{"compound": "HfSnSi2O8", "space_group": "Pmmm", "method": "PBEsol", "remark": "without LO-TO splitting", "highest-frequency Γ mode without LO–TO splitting [cm^-1]": 926}
{"compound": "hexagonal close-packed zirconium", "system": "uniaxial [11-20] strain of +1%", "method": "PET-OMat-S (machine-learned potential)", "remark": "without LO-TO splitting", "highest-frequency Γ mode without LO–TO splitting [cm^-1]": 138}
{"compound": "GeSi3O8", "space_group": "Pmmm", "system": "[001]–[100] shear strain: +2.25%", "method": "PBE", "remark": "without LO-TO splitting", "highest-frequency Γ mode without LO–TO splitting [cm^-1]": 890}
{"compound": "rock-salt SrSe", "space_group": "Fm-3m", "method": "rev-vdW-DF2", "remark": "without LO-TO splitting", "highest-frequency Γ mode without LO–TO splitting [cm^-1]": 134, "experimental value": "zone-centre TO phonon = 141 cm⁻¹"}
{"compound": "lanthanum niobium indium carbide (LaNbInC)", "space_group": "P63mc", "method": "SevenNet-0 (machine-learned potential)", "remark": "without LO-TO splitting", "highest-frequency Γ mode without LO–TO splitting [cm^-1]": 474}
{"compound": "intermetallic CoNiSn8", "space_group": "C222", "method": "MACE-MPA-0 (machine-learned potential)", "remark": "without LO-TO splitting", "highest-frequency Γ mode without LO–TO splitting [cm^-1]": 182}
{"compound": "BAl2N3", "space_group": "I-4m2", "method": "PET-MAD-S 1.6 (machine-learned potential)", "remark": "without LO-TO splitting", "highest-frequency Γ mode without LO–TO splitting [cm^-1]": 1015}
{"compound": "Ga6P4SbAs", "space_group": "Cm", "method": "GFN1-xTB (tight binding)", "remark": "without LO-TO splitting", "highest-frequency Γ mode without LO–TO splitting [cm^-1]": 328}
{"compound": "SnSi3", "space_group": "P-4m2", "system": "+2% biaxial strain in the (110) plane", "method": "GFN1-xTB (tight binding)", "remark": "without LO-TO splitting", "highest-frequency Γ mode without LO–TO splitting [cm^-1]": 441}
{"compound": "intermetallic BaSrAl8", "space_group": "Cmmm", "system": "uniaxial [100] strain of +1.6%", "method": "PBE", "remark": "without LO-TO splitting", "highest-frequency Γ mode without LO–TO splitting [cm^-1]": 348}
{"compound": "lutetium scandium aluminum oxide (LuScAl2O6)", "space_group": "P21/c", "method": "PBE", "remark": "without LO-TO splitting", "highest-frequency Γ mode without LO–TO splitting [cm^-1]": 803}
{"compound": "low cristobalite (silica)", "method": "BKS (force field)", "remark": "without LO-TO splitting", "highest-frequency Γ mode without LO–TO splitting [cm^-1]": 1235, "experimental value": "highest zone-centre phonon = 1196 cm⁻¹ (powder, infrared spectroscopy)"}
{"compound": "gallium arsenide", "method": "PBE", "remark": "without LO-TO splitting", "highest-frequency Γ mode without LO–TO splitting [cm^-1]": 252, "experimental value": "highest zone-centre phonon = 269 cm⁻¹ (far-infrared ellipsometry)"}
{"compound": "barium zirconium silicide (BaZrSi2)", "space_group": "Amm2", "method": "MACE-MPA-0 (machine-learned potential)", "remark": "without LO-TO splitting", "highest-frequency Γ mode without LO–TO splitting [cm^-1]": 322}
{"compound": "4H-Ge", "space_group": "P63/mmc", "method": "PET-MAD-S 1.6 (machine-learned potential)", "remark": "without LO-TO splitting", "highest-frequency Γ mode without LO–TO splitting [cm^-1]": 288, "experimental value": "Ge (diamond, Fd-3m): highest zone-centre phonon = 300.7 cm⁻¹ (single crystal, 298 K, Raman scattering)"}
{"compound": "PbZnSe2", "space_group": "P3m1", "method": "PET-MAD-S 1.6+D3(BJ) (machine-learned potential)", "remark": "without LO-TO splitting", "highest-frequency Γ mode without LO–TO splitting [cm^-1]": 210}